With HSE06, we obtain for IrPdCuAl in F-43m, No. 216 a volume of 13.3 Å³ per atom.

Calculations on RbNaCdO2 in C2/m with PBEsol yield a volume of 18.3 Å³ per atom.

Experimentally, Nb3Si (Pm-3m) has a volume of 18.79 Å³/atom (diffraction). With r2SCAN, we obtain for A15 Nb3Si in Pm-3n a volume of 16.6 Å³ per atom.

Calculations on Ti2Cr in Cmcm, No. 63 (at 8 GPa) with PET-OMAD-S (machine-learned potential) yield a volume of 13.7 Å³ per atom.

In the lab, ScN (Fm-3m) shows a volume of 11.46 Å³/atom (diffraction). Calculations on scandium(III) nitride in R3m, No. 160 with MACE-MPA-0 (machine-learned potential) yield a volume of 14.6 Å³ per atom.

With r2SCAN, we obtain for Fr4Au4Se3S in Imm2, No. 44 (at 3 GPa) a volume of 32.9 Å³ per atom.

With PBEsol, we obtain for PbSi7C2Ge6 in Imm2, No. 44 (+0.8% uniaxial strain along [001]) a volume of 18.6 Å³ per atom.

Measurements on MgCrO4 (Cmcm) find a volume of 11.78 Å³/atom (diffraction). Calculations on MgCrO4 in Cmcm with PET-OMAD-S (machine-learned potential) yield a volume of 12.1 Å³ per atom.

With PBEsol+D3(BJ), we obtain for CsNaAg2Se2 in P-3m1, No. 164 a volume of 24.2 Å³ per atom.

With optB88-vdW, we obtain for LaAu5 in P6/mmm, No. 191 a volume of 21.8 Å³ per atom.

With HSE12s, we obtain for CaZnP in C2/m (+1% uniaxial strain along [010]) a volume of 21.6 Å³ per atom.

With SevenNet-0 (machine-learned potential), we obtain for Mg3TiIr4 in P4/mmm, No. 123 a volume of 15.4 Å³ per atom.

As measured, unstrained PdSi (Pnma) has a volume of 14.51 Å³/atom (diffraction). Calculations on orthorhombic palladium monosilicide (-1.2% uniaxial strain along [001]) with HSE06 yield a volume of 14.6 Å³ per atom.

With LDA, we obtain for Cs2PbF2At2 in I4/mmm, No. 139 (at 1.5 GPa) a volume of 30.5 Å³ per atom.

Calculations on Al3TiRh4 in P4/mmm, No. 123 with r2SCAN yield a volume of 13.6 Å³ per atom.

With r2SCAN, we obtain for Sc2RuP in Amm2 a volume of 17.5 Å³ per atom.

Calculations on RbTlPb2Cl6 in R3, No. 146 with r2SCAN yield a volume of 34.2 Å³ per atom.

With PET-MAD-S 1.6+D3(BJ) (machine-learned potential), we obtain for Ga7AlS8 in P3m1, No. 156 (-1% uniaxial strain along [11-20]) a volume of 21.3 Å³ per atom.

With LDA, we obtain for Ag2CdSiS3Se in Cm a volume of 21.7 Å³ per atom.

Calculations on K2SnHfTe4 in P2/m with r2SCAN yield a volume of 34.5 Å³ per atom.

Calculations on ZrWMo2 in Fm-3m, No. 225 with MACE-MPA-0 (machine-learned potential) yield a volume of 17.1 Å³ per atom.

With r2SCAN, we obtain for KBrF2 in C2/m, No. 12 a volume of 22.4 Å³ per atom.

Calculations on HfWS2Te2 in P3m1, No. 156 with optPBE-vdW yield a volume of 25.2 Å³ per atom.

With SevenNet-l3i5+D3(BJ) (machine-learned potential), we obtain for BiGaSb2S6 in R3m, No. 160 a volume of 22.3 Å³ per atom.

Calculations on La3GeTe2 in P-3m1, No. 164 with r²SCAN+SOC yield a volume of 33.4 Å³ per atom.

With r2SCAN, we obtain for Cs2PbCl2At2 in I4/mmm, No. 139 (+1% uniaxial strain along [110]) a volume of 45.9 Å³ per atom.

With rSCAN, we obtain for HfAuZn2 in Fm-3m, No. 225 a volume of 16.2 Å³ per atom.

Calculations on NaAlSe2S in Cm with PET-OMAD-S (machine-learned potential) yield a volume of 23.2 Å³ per atom.

Calculations on In4BP2Sb3 in R3m, No. 160 with r2SCAN yield a volume of 27.9 Å³ per atom.

As measured, unstrained NiTi (P21/m) has a volume of 13.64 Å³/atom (diffraction). With HISS, we obtain for B19′ NiTi (-1% uniaxial strain along [100]) a volume of 13.2 Å³ per atom.

Calculations on Na2Al2SeS3 in P1, No. 1 with HSE06 yield a volume of 23.9 Å³ per atom.

Calculations on BaSr5Si2O10 in Fmm2 with r2SCAN yield a volume of 14.7 Å³ per atom.